Computed values

With r2SCAN, we obtain for MgCd3S2Se2 in R3m a me* of 0.15 m₀. Calculations on intermetallic TiMo2Pt2Al4 in C222 (at 4 GPa) with r2SCAN+SOC yield a density of states within about 0.2 eV of the Fermi energy of 0.784 states/eV per atom. With SCAN, we obtain for Cd3SbBr3 in Pm-3m (-3.6% biaxial strain in the (111) plane) a density of states within about 0.2 eV of the Fermi energy of 0.137 states/eV per atom, an E(ε) − E(0) of 18.89 meV per atom and a mean in-plane normal stress in the tension-positive convention of -2.448 GPa. With PBEsol, we obtain for intermetallic Ti3Cu in Pm-3m (-1% biaxial strain in the (110) plane) a density of states within about 0.2 eV of the Fermi energy of 1.632 states/eV per atom, an average Fermi velocity of 1.662 10⁵ m/s and an E(ε) − E(0) of 0.682 meV per atom. Calculations on TiMoFe in Imma with PBEsol yield a ΔHf of -0.11 eV per atom. With PET-OMat-S (machine-learned potential), we obtain for Ni3GeTe4 in I-42m a C44 of 13.87 GPa, a ν_VRH of 0.420, a polycrystalline longitudinal elastic wave velocity vl of 3.443 km s⁻¹, a transverse sound velocity vt of the polycrystalline aggregate of 1.275 km s⁻¹ and a θD from elastic constants of 147.4 K. With SevenNet-0 (machine-learned potential), we obtain for intermetallic VAg3 in Pm-3m a ΔHf of 0.28 eV per atom. Calculations on ordered NbBr3.5Cl0.5 in Cm with r2SCAN+rVV10 yield a density of 4.602 g/cm^3, a mean NN distance of 2.513 Å, a lattice parameter a of 12.29 Å, a unit cell dimension b of 7.104 Å, a unit cell dimension c of 8.638 Å and a lattice parameter β (conventional cell) of 131.7 deg. Calculations on CaYFe2O5 (calcium yttrium iron oxide) in P4/mmm (on the lattice of BaYFe2O5) with PBEsol+DMFT yield a largest persistent d-electron local moment in the paramagnet of 4.148 μ_B and a max. d-shell μ_inst of 4.206 μ_B. With HSE06, we obtain for intermetallic Sr2AgAuBi2 in P-4m2 (+1% uniaxial strain along [100]) a mean atomic volume of 30.6 Å³ per atom. With rev-vdW-DF2, we obtain for CuSiO3 in Pmma (-1.6% biaxial strain in the (001) plane) (remark: not the ground state) a calculated bandgap energy of 0.27 eV. When unstrained CuSiO3 (dehydrated dioptase, R-3) is measured, the band gap is 3.52 eV (powder, 300 K, UV-VIS reflectance). With r2SCAN, we obtain for intermetallic CrRu2 in C2/m a mean atomic volume of 12.9 Å³ per atom. Calculations on intermetallic MnFePd2 in I4/mmm with HSE06 (remark: not the ground state) yield a ΔHf of -0.46 eV per atom. Calculations on thoreaulite (Ta2SnO6) (-3% biaxial strain in the (010) plane) with HSE06 yield a mean atomic volume of 12.5 Å³ per atom. In the lab, unstrained Ta2SnO6 (Cc) shows a volume of 12.85 Å³/atom (diffraction). Calculations on Zr2V2C3N in R-3m with HSE06 yield a density of states within about 0.2 eV of the Fermi energy of 0.255 states/eV per atom. With r2SCAN+rVV10, we obtain for Ti2NbNi3Cu3Al3 in Imm2 (at 20 GPa) a density of states within about 0.4 eV of the Fermi energy of 0.311 states/eV per atom. With LDA, we obtain for KBiHf2O6 (potassium bismuth hafnium oxide) in R3 a calculated minimum direct band gap of 3.638 eV. With PBEsol, we obtain for Y2TiFe3Ge4 (yttrium titanium iron germanide) in C222 a density of 6.900 g/cm^3, a mean NN distance of 2.527 Å, a lattice parameter a of 5.511 Å, a unit cell dimension b of 10.85 Å, a unit cell dimension c of 5.503 Å and a mean bond length between the Ti site and its 4 nearest neighbours of 2.484 Å. Calculations on IrSi4O10 in P4/ncc with BEEF-vdW yield a ΔHf of -2.26 eV per atom. Calculations on CdZn4SeTe4 in Cm (+3.6% shear strain between [0001] and [1-100]) with r2SCAN yield a calculated bandgap energy of 0.80 eV. With HSE06, we obtain for Ta2WGe2 (tantalum tungsten germanide) in P4/mbm a B0 of 223 GPa. Calculations on C13H6F3I2N in P212121 (at 2 GPa) with HSE06+D3 yield a longest I–neighbour distance in the first coordination sphere of 2.085 Å and a ΔV/V of -13.86 %. Calculations on WV2MoSe8 (tungsten vanadium molybdenum selenide) in Cm (-0.8% biaxial strain in the (100) plane) with r2SCAN-L yield a density of states within about 0.4 eV of the Fermi energy of 0.409 states/eV per atom. Calculations on Ti3Ni4Ge4 (titanium nickel germanide) in Immm (+1% biaxial strain in the (001) plane) with PBEsol yield a density of states within about 0.4 eV of the Fermi energy of 0.607 states/eV per atom, an E(ε) − E(0) of 2.220 meV per atom and a mean in-plane normal stress in the tension-positive convention of 3.220 GPa.